Compound & Space group & Case & Theory & Remark & Result & measured \\
\hline
(001) Pd3Pt2Fe4 surface & No. 12 & t_film = 15.3 Å & DFT (r2SCAN) & - & surface energy 1.92 J/m² & - \\
β-Cu4Ti & - & - & DFT (r2SCAN) & - & energy of formation -0.09 eV per atom & formation enthalpy = -27.65 kJ/mol, or -0.05731 eV/atom (calorimetry) \\
(110) Au5Y4La surface & No. 123 & t_film = 10.0 Å & DFT (r2SCAN) & - & surface energy 1.00 J/m² & - \\
LaSe2 & No. 12 & substitutional As impurity at the Se site (As_Se) (next to 4 La and 1 Se), sublattice concentration 1/16 & PBEsol0 & - & calculated gap between filled and empty levels 1.067 eV; net spin moment of the cell 1 μB; largest spin moment on one atom 0.320 μB & - \\
PtNi3 & No. 194 & - & hybrid DFT (HSE06) & - & energy of formation -0.29 eV per atom & - \\
(100) ordered Ta0.875Nb0.125 surface & No. 139 & t_film = 7.0 Å & DFT (r2SCAN) & - & work function 4.87 eV & - \\
TeS & P212121 & neutral S-on-Te antisite (site 1 of 2), 32-atom cell & r2SCAN+D3(BJ) & - & mean outward shift of the defect site's first shell of neighbours -0.072 Å; largest shift of a host atom 0.312 Å & - \\
(110) Ag4Au4Pt surface & No. 139 & t_film = 12.1 Å & SOGGA & - & density of states within about 0.2 eV of the Fermi level 0.248 states/eV per atom & - \\
RbFrSb3 & No. 69 & neutral Fr-on-Rb antisite (Fr_Rb), 30-atom simulation cell & SCAN+rVV10 & - & calculated widest gap near the Fermi level 0.306 eV; calculated gap between filled and empty levels 0.306 eV & - \\
ZrNi3Ge2 & P63/mmc & (10-10) surface, 3.4 Å film & DFT-PBEsol & - & work function 4.54 eV & - \\
La3S4 & I-43d & - & vdW-DF2 & doubtful: the average over energy may be far from the value at the Fermi level itself, and can even change the other way & density of states within about 0.4 eV of the Fermi level 0.755 states/eV per atom & - \\
SnFe2ScO6 & No. 146 & substitutional In impurity at the Sn site (In_Sn), sublattice concentration 1/4 & DFT (r2SCAN) & doubtful & substitution energy -0.76 eV & - \\